Calculated properties

| Compound | Symmetry | System | Method | Volume [Å³ per atom] | lab value |
|---|---|---|---|---|---|
| fluorite-type BaF2 | - | - | PBE0 | 19.9 | volume 19.86 Å³/atom (diffraction) |
| orthorhombic Ta-W-Al compound Ta3W4Al | Imm2, no. 44 | - | DFT (PBE) | 16.8 | - |
| monoclinic bismuth chromium oxide BiCrO3 | C2, no. 5 | - | r2SCAN+U | 14.8 | BiCrO3 (C2/c): volume 11.77 Å³/atom (50 K, diffraction) |
| monoclinic silver lead iodide AgPbI3 | P2_1/m, no. 11 | - | r2SCAN+rVV10 | 38.6 | - |
| monoclinic SrBiO2Cl | C2/m, no. 12 | - | r2SCAN+rVV10 | 19.6 | - |
| tetragonal manganese vanadium oxide MnVO4 | I4_1md, no. 109 | - | PBE+U | 10.5 | - |
| trigonal GeSb4Te4 | P-3m1, no. 164 | - | r2SCAN+D4 | 31.1 | - |
| monoclinic silver copper fluoride AgCuF4 | P2_1/c, no. 14 | - | DFT (r2SCAN) | 12.2 | - |
| cubic Li-Ca-Al compound LiCa2Al | Fm-3m, no. 225 | - | DFT (r2SCAN) | 27.6 | - |
| rhombohedral LaAlO3 | - | treated as non-magnetic | DFT (r2SCAN) | 10.9 | LaAlO3 (R-3c): volume 10.85 Å³/atom (diffraction) |
| ErMo2GaAl3 | Fmm2 | - | DFT (r2SCAN) | 16.9 | - |
| β-TiCl3 | - | - | r2SCAN+rVV10 | 23.8 | volume 24.77 Å³/atom (diffraction) |
| monoclinic gallium iridium selenide GaIr3Se5 | P2_1, no. 4 | treated as non-magnetic | r2SCAN+rVV10 | 18.6 | - |
| monoclinic sodium ruthenium tantalum oxide Na2RuTaO6 | P2_1/m, no. 11 | - | DFT (r2SCAN) | 11.2 | - |
| hexagonal K2CO3 | - | - | DFT (PBE) | 17.2 | K2CO3 (P21/c): volume 15.71 Å³/atom (diffraction) |
| hexagonal cesium zirconium chloride CsZr2Cl9 | P-6m2, no. 187 | - | DFT (PBE) | 37.9 | - |